Computed values

Calculations on ilmenite nickel titanate (uniaxially strained by -1% along [0001]) with DFT-PBEsol (remark: not the ground state) yield a lowest zone-centre optic mode frequency (negative when imaginary) of 196.5 cm^-1. With BLYP, we obtain for YZrNi4Al2 (space group P-6m2) a N(E) within ~0.2 eV of E_F of 0.732 states/eV per atom. With rVV10, we obtain for 6H-cadmium iodide (space group P3m1) a lowest zone-centre optic mode frequency (negative when imaginary) of 15.34 cm^-1. Calculations on Ca3Sr3As4P2 (space group P-62m) with DFT-PBEsol yield a mean atomic volume of 26.9 Å3/atom. Calculations on cinnabar (HgS) (space group P3221) (+1% biaxial strain in the (0001) plane) with HSE06+D3(BJ) yield a theoretical min. direct gap of 2.224 eV, a strain-induced change in total energy of 0.435 meV atom⁻¹ and a mean biaxial stress (tension positive) of 0.394 GPa. In experiments on unstrained HgS (P3121), the band gap is 2.0 eV (red form). With DFT-r2SCAN, we obtain for BaTa2S6 (space group P-31m) a lowest zone-centre optic mode frequency (negative when imaginary) of -58.88 cm^-1. Calculations on W3RuCN (space group C2) with DFT (LDA) yield a N(E) within ~0.4 eV of E_F of 0.520 states/eV per atom. With AM05, we obtain for Sr2CaPd3Si6 (space group C2/m) (on the lattice of Sr2CaNi3Si6) a N(E) within ~0.4 eV of E_F of 0.282 states/eV per atom. Calculations on InGa3TiSb5 (space group R3m) (in the InGa3AlSb5 lattice) with TASK yield a N(E) within ~0.2 eV of E_F of 0.203 states/eV per atom, a spin polarisation in the vicinity of the Fermi level of 96.74 % and a highest spin magnetic moment among all atomic sites of 1.069 μ_B. Calculations on PS (space group C2/c) (P = 4 GPa) with HSE06+D3 yield a mean atomic volume of 19.5 Å3/atom. Experiment gives PS (C2/c) at ambient pressure a volume of 23.57 Å³/atom (diffraction). Calculations on Cd4SnSSe4 (space group R3m) with PET-MAD-S 1.6 (machine-learned potential) yield a C44 of 30.90 GPa, a polycrystalline Poisson's ratio ν (Hill average) of 0.302, a longitudinal wave velocity of the polycrystalline aggregate of 3.915 km/s, a polycrystalline shear wave velocity of 2.084 km/s and a Debye temperature from elastic wave velocities of 243.1 K. Calculations on TlHCl (space group I4/mmm) with DFT-r2SCAN yield a static dielectric constant of 11.2.